PET-MAD-S 1.6 (machine-learned potential) predicts that rocksalt SnSe has a volume of 27.4 Å³/atom. Experimentally, it has a volume of 27.27 Å³/atom (diffraction). MACE-MPA-0 (machine-learned potential) predicts that rhombohedral Ni3Cu3Al2 (R-3m) has a volume of 11.9 Å³/atom. DFT-PBEsol gives rhombohedral MnTe (R-3m) a volume of 22.7 Å³/atom. When MnTe (P63/mmc) is measured, the volume is 25.25 Å³/atom (diffraction). PBE+D3(BJ) gives Ba2AgSb (Fm-3m) (-1% biaxial strain in the (110) plane) a volume of 34.5 Å³/atom. DFT-PBEsol predicts that Mn2Co4GaSi (R-3m) has a volume of 10.9 Å³/atom. DFT-r2SCAN predicts that hexagonal Ti3Al3C5 (P6_3/mmc) has a volume of 10.6 Å³/atom. AM05 gives trigonal Cu2MgSnS4 (P-3m1) (at p = 4 GPa) a volume of 20.5 Å³/atom. EAM (force field) gives CoCuAl3 (P3m1) (+1% biaxial strain in the (11-20) plane) a volume of 15.8 Å³/atom. vdW-DF-C09 predicts that monoclinic SnGeBi4Se8 (C2/m) has a volume of 27.4 Å³/atom. PET-OMAD-S (machine-learned potential) predicts that B32 LiIn has a volume of 19.5 Å³/atom. In experiments on it, the volume is 19.53 Å³/atom (diffraction). DFT-PBE gives hexagonal TaCrN2 (P-6) a volume of 10.4 Å³/atom. revPBE gives ilmenite NaSbO3 (R-3) ((0001) biaxial strain, ε = -1.2%) a volume of 14.2 Å³/atom. Measurements on unstrained NaSbO3 (R-3) find a volume of 12.92 Å³/atom (diffraction).